Computed values

Within revPBE+D3, type-II clathrate Na3Si17 is found to have a lattice parameter a of 14.560 Å. When it is measured, a = 14.717 Å (single crystal, X-ray diffraction from).
Ag2Nb(S2)(P2S6) (space group Pnma) was studied in DFT (LDA) (remark: it relaxed far from the starting structure), where its lattice parameter a equals 11.842 Å, its length of lattice vector b equals 26.075 Å and its unit-cell edge length c equals 6.655 Å. Measurements on it find a = 12.219, b = 26.372, c = 6.752 Å (diffraction, on the paper's own axes).
Within r2SCAN+D3, Mo2S3 (space group P21/m) is found to have a lattice parameter a of 6.090 Å, a length of lattice vector b of 3.190 Å, a unit-cell edge length c of 8.627 Å and a lattice angle β of 102.48 degrees.
Within B3LYP, MgGa2S4 (space group C2/c) is found to have a lattice parameter a of 13.124 Å, a length of lattice vector b of 22.979 Å, a unit-cell edge length c of 6.508 Å and a lattice angle β of 108.20 degrees.
Within SCAN, Ba2CuTeO6 (space group C2/m) is found to have a lattice parameter a of 10.260 Å, a length of lattice vector b of 5.714 Å, a unit-cell edge length c of 10.137 Å and a lattice angle β of 107.92 degrees.
B2 TmZn was studied in optB88-vdW, where its lattice parameter a equals 3.500 Å. In the lab, it shows a = 3.515 Å (CsCl type, X-ray powder diffraction).
tistarite (Ti2O3) was studied in LAK, where its lattice parameter a equals 5.162 Å and its unit-cell edge length c equals 13.794 Å. In the lab, Ti2O3 (R-3c) shows a = 5.15, c = 13.61 Å (α-Al2O3 type).
C15 LaRu2 (space group Fd-3m) was studied in r2SCAN+rVV10, where its lattice parameter a equals 7.648 Å. Measurements on it find a = 7.702 Å (experimental value quoted from Compton and Matthias).
Within r2SCAN-L, KCu3S2 (space group C2/m) is found to have a lattice parameter a of 14.559 Å, a length of lattice vector b of 3.890 Å, a unit-cell edge length c of 8.262 Å and a lattice angle β of 113.50 degrees. As measured, it has a = 14.773, b = 3.946, c = 8.182 Å (single crystal, X-ray diffraction, on the paper's own axes).
BiMn2O5 (space group Pbam) was studied in DFT-PBE, where its lattice parameter a equals 7.594 Å, its length of lattice vector b equals 8.615 Å and its unit-cell edge length c equals 5.766 Å. As measured, BiMn2O5 (Pbam) has a = 7.53, b = 8.528, c = 5.754 Å (orthorhombic Pbam, phase P1 (magnetic ground state), 10 K, synchrotron powder XRD, on the paper's own axes).
Within DFT-PBE, perovskite YbFeO3 is found to have a lattice parameter a of 5.488 Å, a length of lattice vector b of 7.483 Å and a unit-cell edge length c of 5.238 Å. In the lab, it shows a = 5.557, b = 7.57, c = 5.233 Å (diffraction, on the paper's own axes).
cubic CsCaCl3 was studied in r2SCAN+rVV10, where its lattice parameter a equals 5.367 Å. Measurements on CsCaCl3 (Pm-3m) find a = 5.396 Å (perovskite).
Within SCAN, Ca12Al14O33 (space group I-4) is found to have a lattice parameter a of 11.975 Å and a unit-cell edge length c of 11.876 Å.
Within RPBE, K3Cr2P3S12 (space group P21/c) (remark: it relaxed far from the starting structure) is found to have a lattice parameter a of 10.493 Å, a length of lattice vector b of 13.344 Å, a unit-cell edge length c of 19.880 Å and a lattice angle β of 113.43 degrees.
Within DFT (LDA), Ni3B (space group Pnma) is found to have a lattice parameter a of 5.077 Å, a length of lattice vector b of 6.482 Å and a unit-cell edge length c of 4.290 Å. Experiment gives it a = 5.222, b = 6.617, c = 4.392 Å (293 K, diffraction, on the paper's own axes).
corundum-type V2O3 (space group R-3c) was studied in DFT-PBE, where its lattice parameter a equals 4.894 Å and its unit-cell edge length c equals 14.285 Å. Experiment gives it a = 4.954, c = 14.008 Å (karelianite).
A15 Ti3Ir (space group Pm-3n) was studied in DFT-PBE, where its lattice parameter a equals 5.016 Å. In experiments on it, a = 5.009 Å (A15).
sursassite (Mn2Al3Si3O11(OH)3) was studied in r2SCAN+D4, where its lattice parameter a equals 8.614 Å, its length of lattice vector b equals 5.731 Å, its unit-cell edge length c equals 9.653 Å and its lattice angle β equals 109.10 degrees.
KV2O4(IO3)3 (space group Ima2) was studied in vdW-DF3-opt2, where its lattice parameter a equals 13.824 Å, its length of lattice vector b equals 10.170 Å and its unit-cell edge length c equals 7.875 Å. When it is measured, a = 14.136, b = 10.201, c = 8.064 Å (293 K, diffraction, on the paper's own axes).
tetragonal Ta5Si3 was studied in r2SCANh, where its lattice parameter a equals 6.510 Å and its unit-cell edge length c equals 11.868 Å. In experiments on Ta5Si3 (I4/mcm), a = 9.88, c = 5.06 Å (β, W5Si3 type).
LaVO4 (space group P21/c) was studied in rVV10, where its lattice parameter a equals 6.789 Å, its length of lattice vector b equals 7.340 Å, its unit-cell edge length c equals 8.464 Å and its lattice angle β equals 125.92 degrees. Experiment gives it b = 7.276, c = 6.724 Å (monoclinic monazite, 300 K, P21/n setting, powder XRD, on the paper's own axes).
Within DFT-PBE, Pd2HfGa (space group Fm-3m) is found to have a lattice parameter a of 6.427 Å.
Within revPBE, KVO3 (space group Pbcm) is found to have a lattice parameter a of 5.533 Å, a length of lattice vector b of 11.401 Å and a unit-cell edge length c of 5.812 Å. In the lab, KVO3 (Pbcm) shows a = 5.176, b = 10.794, c = 5.68 Å (diffraction, on the paper's own axes).
Within DFT-PBE, Cr2GeC MAX phase is found to have a lattice parameter a of 2.947 Å and a unit-cell edge length c of 12.004 Å. As measured, it has a = 2.95, c = 12.08 Å (MAX phase).
Within DFT (LDA), α-CaF2 is found to have a lattice parameter a of 5.326 Å. Experiment gives it a = 5.463 Å (fluorite type).
Within DFT-PBEsol, cubic KMnF3 is found to have a lattice parameter a of 4.163 Å. When it is measured, a = 4.182 Å (cubic, single crystal, 192.4 K, X-ray Bond technique).
inverse spinel CuFe2O4 (space group Imma) was studied in revPBE, where its lattice parameter a equals 5.805 Å, its length of lattice vector b equals 5.817 Å and its unit-cell edge length c equals 9.095 Å.
Within r2SCANh, AuTeI (space group P21/c) is found to have a lattice parameter a of 7.716 Å, a length of lattice vector b of 7.832 Å, a unit-cell edge length c of 7.266 Å and a lattice angle β of 106.59 degrees. In experiments on it, a = 7.313, b = 7.624, c = 7.255 Å (crystal structure determination, on the paper's own axes).
ZnS2 (space group Pa-3) was studied in HSE06+D3, where its lattice parameter a equals 5.876 Å. As measured, it has a = 5.954 Å (pyrite, synthesized under high pressure).
Within DFT (LDA), BaCuB2O5 (space group C2) is found to have a lattice parameter a of 6.361 Å, a length of lattice vector b of 9.006 Å, a unit-cell edge length c of 3.924 Å and a lattice angle β of 96.60 degrees. In the lab, it shows a = 6.485, b = 9.165, c = 3.971 Å (on the paper's own axes).
Within DFT (LDA), BaLa2In2S7 (space group Pbam) is found to have a lattice parameter a of 11.367 Å, a length of lattice vector b of 12.129 Å and a unit-cell edge length c of 4.014 Å.
Ba2In2Se5 (space group Pbca) was studied in DFT-HSE06, where its lattice parameter a equals 12.390 Å, its length of lattice vector b equals 13.808 Å and its unit-cell edge length c equals 13.337 Å. Measurements on it find a = 12.225, b = 13.657, c = 13.182 Å (diffraction, on the paper's own axes).